We ran PBEsol on a gallium dopant on a zinc site in rhombohedral Mg3Zn2O5 [#166] (1/8 substitution) and found that its a is 3.008 Å, its c-axis lattice parameter is 36.82 Å, its mean dopant-site bond length (CN = 6) is 2.070 Å and its atomic volume change ΔΩ/Ω_0 is 1.228 %.

We ran PBEsol on rhombohedral IrCu [#166] and found that its a is 2.662 Å and its c-axis lattice parameter is 12.65 Å.

When a (110) film of BaTe (about 10 Å thick) is calculated with PBEsol, the a is 4.917 Å, the b-axis lattice constant is 6.953 Å, the average distance from each atom to its closest neighbor is 3.353 Å and the distance between the outermost atomic planes is 7.330 Å.

We ran PBEsol on Cd2NF [R-3m] and found that its a is 3.455 Å, its c-axis lattice parameter is 16.64 Å, its volumetric mass density is 7.471 g/cc, its average distance from each atom to its closest neighbor is 2.375 Å and its shortest nearest-neighbor distance is 2.315 Å.

When In2Al2Se3Te3 [Pm] is calculated with PBE+D3(BJ), the a is 7.020 Å, the b-axis lattice constant is 3.926 Å, the c-axis lattice parameter is 9.796 Å, the volumetric mass density is 5.566 g/cc, the average distance from each atom to its closest neighbor is 2.602 Å and the angle between the a and c axes of the conventional cell is 93.41 degrees.

When monoclinic MnFeCl4 [#12] is calculated with rVV10, the a is 11.74 Å, the b-axis lattice constant is 3.618 Å, the c-axis lattice parameter is 6.337 Å, the volumetric mass density is 3.165 g/cc, the average distance from each atom to its closest neighbor is 2.508 Å and the angle between the a and c axes of the conventional cell is 100.2 degrees.

When an antimony dopant on a tin site in trigonal Cd2SnSe3 [#164] (1/4 substitution) is calculated with PBE, the a is 4.149 Å, the c-axis lattice parameter is 10.04 Å, the mean dopant-site bond length (CN = 6) is 2.933 Å and the atomic volume change ΔΩ/Ω_0 is 0.032 %.

When an aluminum dopant on a zinc site (site 3 of 6) in trigonal Zn2SSe [#156] (Al doping level: 5.56%) is calculated with r2SCAN, the a is 3.933 Å, the c-axis lattice parameter is 19.21 Å, the mean dopant-site bond length (CN = 4) is 2.338 Å and the atomic volume change ΔΩ/Ω_0 is 1.530 %.

When MnZn (Pm-3m) is measured, a = 3.07 Å (diffraction). We ran PBE on B2 MnZn [Pm-3m] and found that its a is 3.022 Å.

We ran PBEsol on monoclinic SiGe [#8] and found that its a is 9.559 Å, its b-axis lattice constant is 3.916 Å and its c-axis lattice parameter is 15.21 Å.

When N substituting for C in SnSiC2 [P-4m2] (6.25% N) is calculated with PBEsol, the a is 3.288 Å, the c-axis lattice parameter is 4.747 Å, the mean dopant-site bond length (CN = 4) is 2.061 Å and the atomic volume change ΔΩ/Ω_0 is -0.388 %.

We ran PBEsol on rhombohedral BiSb3 [#160] and found that its a is 4.369 Å and its c-axis lattice parameter is 22.60 Å.